First-principles data

Co21Mn2B6 in Fm-3m, under 6 GPa by DFT (r2SCAN) → cell volume per atom 9.5 Å^3/atom
Cu2PdK2Cl8 in C2/m by DFT (r2SCAN) → cell volume per atom 24.5 Å^3/atom
ordered Si0.5Ge0.5 in Pmma by mBEEF → cell volume per atom 21.1 Å^3/atom
Mn3CrTa2 in R-3m, ferromagnetic alignment by DFT-PBEsol → cell volume per atom 12.9 Å^3/atom
C5H5NO3S in P21/c by rVV10 → cell volume per atom 9.6 Å^3/atom; vs expt.: volume = 10.26 Å³/atom (298 K, diffraction)
α′-gallium(III) sulfide in Cc by DFT-PBEsol → cell volume per atom 21.6 Å^3/atom; vs expt.: volume = 21.34 Å³/atom (294 K, diffraction)
C6H4ClNO2 in P1, at 2 GPa by r2SCAN+D3(BJ) → cell volume per atom 9.8 Å^3/atom; vs expt.: C6H4ClNO2 (P1) at ambient pressure: volume = 11.08 Å³/atom (90 K, diffraction)
C8H26Al2N4 in P-1, under 6 GPa by rVV10 → cell volume per atom 6.5 Å^3/atom
AlInAu2SSe3 in P1 by DFT-PBEsol → cell volume per atom 24.0 Å^3/atom
Nb5WC3N3 in P3m1 by DFT-PBEsol → cell volume per atom 10.8 Å^3/atom
Pb2LaNaO6 in P4/mmm by DFT (r2SCAN) → cell volume per atom 15.0 Å^3/atom
Mg3Au8 in C2/m by AM05 → cell volume per atom 17.1 Å^3/atom